C18H16B2F8N4 (P-1): calculated and measured properties

Volume: expt.: 10.11 Å³/atom (180 K, diffraction) | calculated: r2SCAN+rVV10 9.35 Å³/atom